Computed values

formula	space group	case	theory	result	measured
ThCoSi	I41md	-	r2SCAN	total magnetic moment per atom 0.25 μB/atom	-
CuSnOF7	P-1	-	r²SCAN+rVV10	highest magnetic moment on any atom 1.11 Bohr magnetons; saturation magnetic polarisation Js 0.00 T; energetic preference for ferromagnetism over the lowest-lying alternative ordering -20 meV per magnetic atom	-
Ta2MnCo3(10-11) slab	P63/mmc	-	r²SCAN+rVV10	surface energy γ 3.15 J/m2	-
RbTlFeCrVO5(PO4)	C2/m	-	r²SCAN+U	calculated density 4.75 g/cm³; energy above the convex hull of competing phases 10 meV per atom	-
InTiWN2	Cmcm	-	r2SCAN	volume per atom 13.6 Å³/atom	-
SrScO	Cmcm	-	r2SCAN	calculated density 3.11 g/cm³; energy above the convex hull of competing phases 50 meV per atom; cohesive energy Ec 4.98 eV per atom; D(EF) 0.34 per eV per atom	-
CaZn3S4	I-42m	-	r2SCAN	calculated density 3.43 g/cm³; energy above the convex hull of competing phases 133 meV per atom; cohesive energy Ec 3.51 eV per atom	-
Mn2PdBi2	F-43m	compare: mixture	BEEF-vdW against the same mixture relaxed again	ΔE vs. competing-phase mixture (BEEF-vdW) 141 meV per atom	-
SrAgBi	Pnma	-	r²SCAN+rVV10	volume per atom 28.8 Å³/atom	SrAgBi (P63/mmc): volume = 29.10 Å³/atom (diffraction)
Mn4Zn3Ga	Im-3m	-	r2SCAN	highest magnetic moment on any atom 3.77 Bohr magnetons; saturation magnetic polarisation Js 1.51 T; absolute spin polarisation at the Fermi level 49 %; energetic preference for ferromagnetism over the lowest-lying alternative ordering 14 meV per magnetic atom	-
BaTiP2	P-3m1	-	r2SCAN	volume per atom 23.3 Å³/atom	-
Cu2CdSiSeS3	Cm	-	r2SCAN	G-modulus 30 GPa; Young's modulus E 79 GPa	-
Sr2CoRh3	R-3m	-	r2SCAN	calculated density 8.02 g/cm³; energy above the convex hull of competing phases 63 meV per atom; cohesive energy Ec 4.26 eV per atom; D(EF) 0.68 per eV per atom	-
La5Mo2O12	C2	-	r²SCAN+U	calculated density 6.07 g/cm³; energy above the convex hull of competing phases -3 meV per atom	-
Mn6TeO12(10-10) slab	R-3	-	r2SCAN	surface energy γ 0.86 J/m2	-
BaCu2S2	P21/c	-	AMSET (on r²SCAN's bands)	electron mobility in the cell 44.2 cm2/V·s; hole mobility in the cell 10.3 cm2/V·s	-